Computed values

LDA predicts that monoclinic Zr2NiSi2 (space group C2/m) has a DOS near E_F (about ±0.4 eV) of 0.554 states/eV per atom.

r²SCAN predicts that the (100) surface of tetragonal Ag2CdSiS4 (space group I-42m) (d_slab = 11.0 Å) has a CBM depth below vacuum of 4.92 eV.

MACE-MPA-0 (machine-learned potential) predicts that the (11-20) surface of hexagonal LiBaP (space group P6_3/mmc) (d_slab = 6.7 Å) has a specific surface energy of 0.76 J/m^2.

HISS predicts that Ta substituting for Bi in rhombohedral Bi (space group R-3m) (1 in 32) (remark: doubtful) has a DOS near E_F (about ±0.4 eV) of 0.295 states/eV per atom.

PBEsol predicts that the (110) surface of Ti3Co5Al2 (space group P4/mmm) (6.2 Å film) has a specific surface energy of 2.09 J/m^2.

PET-OMat-S (machine-learned potential) predicts that Ni substituting for Co in YCo2SiP (space group I4mm) (1 in 10) has a substitution energy of 0.09 eV.

r²SCAN predicts that the (010) surface of orthorhombic Sc6Zn5Si (space group Cmmm) (d_slab = 7.0 Å) has a workfunction of 4.01 eV.

PBEsol predicts that the (010) surface of orthorhombic Y2Ni2Sn (space group Immm) (d_slab = 8.3 Å) has a DOS near E_F (about ±0.2 eV) of 0.833 states/eV per atom.

PBEsol predicts that Co2Pt3 (space group I4/mmm) has a lattice parameter a of 2.685 Å and a c-axis length of 18.58 Å.

r²SCAN predicts that monoclinic Ba4TeI4 (space group C2/m) has a lattice parameter a of 16.11 Å, a b of 4.961 Å, a c-axis length of 12.16 Å, a mass density of 4.667 g cm⁻³, an average distance from each atom to its closest neighbor of 3.444 Å and a ∠(a, c) of the conventional cell of 119.9 °.

LDA predicts that TiTaNi2Si2 (space group Amm2) has a DOS near E_F (about ±0.2 eV) of 0.641 states/eV per atom.

PBEsol gives the point defect P_{Si} in tetragonal SiGe (space group P4_122) (1 in every 32 substituted) (remark: doubtful) a substitution energy of 0.24 eV.

HSE06 gives the (110) surface of tetragonal Ti3Nb2Ru5 (space group P4/mmm) (d_slab = 4.3 Å) (remark: doubtful: it includes the strain energy of another functional's geometry) a specific surface energy of 2.49 J/m^2.

r2SCAN+rVV10 predicts that Ag substituting for Cu (5-fold site) in CaCu2As2 (space group Cmme) (1 in 12) has a substitution energy of 0.67 eV.

PBEsol predicts that the (010) surface of MgAg2SiSSe3 (space group Cm) (12.2 Å film) has a specific surface energy of 0.43 J/m^2.

r²SCAN predicts that the (110) surface of tetragonal CoSn4 (space group I4_1/acd) (d_slab = 6.5 Å) (remark: doubtful) has a specific surface energy of 0.68 J/m^2.

optB88-vdW gives the point defect Vac_{Al}^{0} (site 3 of 3) in tetragonal Y2NiAl8 (space group P4/mmm) (33-atom supercell, referenced to the pure elements) (remark: doubtful: it includes the strain energy of another functional's geometry) a ΔE_f of 1.37 eV.

r2SCAN+rVV10 gives a sheet of MnNb2S6 (space group C2/m) (1 layer) (remark: not the ground state) a DOS near E_F (about ±0.2 eV) of 0.268 states/eV per atom, a DOS spin polarization near E_F of -56.78 % and a maximum local spin moment of 3.235 μB.

PBEsol predicts that a (110) surface slab of LaSb (thickness: approx. 15 Å) has a calculated bandgap of 0.00 eV.

r2SCAN+rVV10 gives the point defect B_{i}^{0} in r-BN (space group R3m) (50-atom supercell) a net μ_spin per cell of 1 μB and a maximum local spin moment of 0.159 μB.

optB88-vdW predicts that the (001) surface of orthorhombic LaY4P5 (space group Immm) (d_slab = 10.0 Å) (remark: doubtful: it includes the strain energy of another functional's geometry) has a specific surface energy of 1.74 J/m^2.

In experiments on MgZn2O3 (alloy, P63mc), the band gap is 3.99 eV (film, optical transmission). r²SCAN predicts that tetragonal MgZn2O3 (space group I-4m2) has a calculated widest band gap in the vicinity of the Fermi level of 1.956 eV and a calculated electronic gap between occupied and empty levels of 1.956 eV.

PBEsol gives monoclinic Co3C2Se2O10 (space group C2/m) (remark: doubtful: the moment doesn't fit the electron count, so bands are partly filled on this k-mesh) a maximum local spin moment of 2.425 μB.

r²SCAN gives the point defect Vac_{Bi}^{0} (next to 1 As and 6 S) in monoclinic Bi3AsS3 (space group P2_1/m) (28-atom supercell, referenced to the pure elements) a ΔE_f of 4.13 eV.

r²SCAN gives Tl4CdHgSe4 (space group P2/m) a mass density of 7.715 g cm⁻³, an average distance from each atom to its closest neighbor of 2.734 Å, a lattice parameter a of 6.349 Å, a b of 4.204 Å, a c-axis length of 11.66 Å and a ∠(a, c) of the conventional cell of 90.70 °.

r²SCAN gives the (010) surface of CuMoO4-III (d_slab = 14.5 Å) (remark: not the ground state) a specific surface energy of 0.87 J/m^2.

r²SCAN gives the (110) surface of WPd8 (space group I4/mmm) (11.6 Å film) a workfunction of 4.77 eV.

MVS gives the (110) surface of RuAsSe (space group P21/c) (8.2 Å film) an ionization potential (IP) of 5.21 eV.

HSE06 predicts that ThOsSi3 (space group I4mm) has a DOS near E_F (about ±0.4 eV) of 0.271 states/eV per atom.

HSE06 gives orthorhombic Ti5Sb (space group Cmmm) (remark: doubtful: it includes the strain energy of another functional's geometry) a formation energy from the elements of -0.27 eV per atom.

r2SCAN+SOC predicts that tetragonal PdAgSn4 (space group P4/mmm) has a DOS near E_F (about ±0.2 eV) of 0.382 states/eV per atom.

PBEsol gives the point defect Vac_{Co}^{0} (site 1 of 2) in tetragonal RhCo3Al4 (space group P4/mmm) (32-atom supercell) (remark: doubtful) a DOS near E_F (about ±0.4 eV) of 0.447 states/eV per atom, a DOS spin polarization near E_F of 1.18 % and a net μ_spin per cell of 0.479 μB.